DFT results

- copper, +3% uniaxial deformation along [001]: r2SCAN atomic volume 11.5 Å³ per atom; vs experimental value: unstrained Cu (Fm-3m): volume 11.49 Å³/atom (180 K, diffraction)